| crystal | space group | theory | average volume per atom [Å³/atom] | expt. |
|---|---|---|---|---|
| Na2SnGeBr6 | R3 | r2SCAN+rVV10 | 32.0 | - |
| trigonal SrMgAg2Sn2 | P-3m1, #164 | DFT (r2SCAN) | 24.7 | - |
| Na2LaPuO6 | P21/c | DFT (r2SCAN) | 14.4 | - |
| Y5Ge2Sb | I4/mcm | DFT (r2SCAN) | 26.2 | - |
| orthorhombic Y2ScTe3 | Immm, #71 | r2SCAN+rVV10 | 27.7 | - |
| monoclinic C12H2F8N2 | P21/c, #14 | r2SCAN+rVV10 | 10.9 | volume = 11.49 Å³/atom (103 K, diffraction) |
| hexagonal Sc3IrIn3Ge2 | P-62m, #189 | DFT (r2SCAN) | 20.0 | - |
| rhombohedral gadolinium scandium oxide (GdScO3) | R-3, #148 | DFT (r2SCAN) | 13.4 | GdScO3 (Pnma): volume = 12.47 Å³/atom (diffraction) |
| K3LiCe3S8 | R-3m | r2SCAN+rVV10 | 27.4 | - |
| Nb4GeC2Sb | P-6m2 | DFT (r2SCAN) | 15.2 | - |
| SrLaMg6 | Amm2 | DFT (r2SCAN) | 28.8 | - |
| orthorhombic Sr3Cu2Ga9 | Immm, #71 | DFT (r2SCAN) | 19.8 | - |